DFT results

| Compound | Space group | Case | Functional | Remark | Result | lab value |
|---|---|---|---|---|---|---|
| BaCaSn | Pnma | - | HSE06 hybrid DFT | - | unit-cell edge length a 8.893 Å; b-axis lattice constant 5.316 Å; lattice parameter c 9.737 Å; mass per unit volume 4.273 g/cm^3; mean nearest-neighbor separation 3.380 Å; closest atom–atom distance 3.262 Å | - |
| Cs2UBr6 | Fm-3m | - | DFT (PBEsol) | - | unit-cell edge length a 11.00 Å; mass per unit volume 4.907 g/cm^3; mean nearest-neighbor separation 3.002 Å; closest atom–atom distance 2.749 Å | a = 11.07 Å (X-ray powder diffraction) |
| Sc5Si3 | P63/mcm | Bi substituting for Sc (8-fold site), 5% Bi | r2SCAN meta-GGA | - | unit-cell edge length a 7.949 Å; lattice parameter c 5.808 Å; average of the 8 shortest interatomic distances from the doping site 2.959 Å; ΔV/V (per-atom volumes) 1.122 % | - |
| AuAg2Sn | I-4m2 | In substituting for Ag (site 1 of 2), 1 in 16 | r2SCAN meta-GGA | - | unit-cell edge length a 4.342 Å; lattice parameter c 8.130 Å; average of the 12 shortest interatomic distances from the doping site 3.045 Å; ΔV/V (per-atom volumes) 1.288 % | - |
| HfZrSn2S8 | C2/m | - | r2SCAN meta-GGA | - | unit-cell edge length a 12.80 Å; b-axis lattice constant 7.347 Å; lattice parameter c 7.339 Å | - |
| AuBiOSe | P21 | - | DFT (PBEsol) | - | unit-cell edge length a 5.625 Å; b-axis lattice constant 5.701 Å; lattice parameter c 10.38 Å | - |
| CuAl2-type FeSn2 | - | - | r2SCAN meta-GGA | not the ground state | unit-cell edge length a 6.623 Å; lattice parameter c 5.306 Å; mass per unit volume 8.369 g/cm^3; mean nearest-neighbor separation 2.762 Å; avg. distance from Sn to its 15 NNs 3.215 Å | a = 6.539, c = 5.325 Å (C16) |
| CaAlSi | I41md | - | r2SCAN meta-GGA | - | unit-cell edge length a 4.246 Å; lattice parameter c 14.64 Å; mass per unit volume 2.394 g/cm^3; mean nearest-neighbor separation 2.695 Å; closest atom–atom distance 2.424 Å | - |
| Ca2Ir4NiP3 | P-4m2 | - | r2SCAN meta-GGA | - | unit-cell edge length a 4.065 Å; lattice parameter c 9.640 Å | - |
| RuCo3Ni3 | R3m | - | DFT (PBEsol) | - | unit-cell edge length a 2.505 Å; lattice parameter c 42.25 Å; mass per unit volume 9.848 g/cm^3; mean nearest-neighbor separation 2.450 Å; closest atom–atom distance 2.427 Å | - |
| In5AlSb6 | P3m1 | - | r2SCAN meta-GGA | - | unit-cell edge length a 4.592 Å; lattice parameter c 22.47 Å | - |
| CsClF2 | C2/m | S_{Cl}, 1 in 8 | r2SCAN meta-GGA | - | unit-cell edge length a 8.473 Å; b-axis lattice constant 4.974 Å; lattice parameter c 5.504 Å; average of the 2 shortest interatomic distances from the doping site 1.840 Å; ΔV/V (per-atom volumes) -0.735 % | - |
| scrutinyite (PbO2) | - | Ga_{Pb}, 1 in 8 | r2SCAN meta-GGA | - | unit-cell edge length a 4.897 Å; b-axis lattice constant 5.994 Å; lattice parameter c 5.449 Å; average of the 6 shortest interatomic distances from the doping site 2.009 Å; ΔV/V (per-atom volumes) -2.856 % | - |
| KCrS2O8 | P-3 | - | HSE06 hybrid DFT | - | unit-cell edge length a 4.799 Å; lattice parameter c 8.249 Å | a = 4.746, c = 7.971 Å (1.4 K, neutron powder diffraction) |
| Cu2CdSnTe4 | I-42m | Ni_{Cu}, 1 in 8 | r2SCAN meta-GGA | - | unit-cell edge length a 6.220 Å; lattice parameter c 12.44 Å; average of the 4 shortest interatomic distances from the doping site 2.503 Å; ΔV/V (per-atom volumes) -0.563 % | - |
| AgBC4N4 | P-43m | Se_{N}, 1 in 16 | r2SCAN meta-GGA | - | unit-cell edge length a 5.777 Å; avg. dopant–NN distance 1.687 Å | - |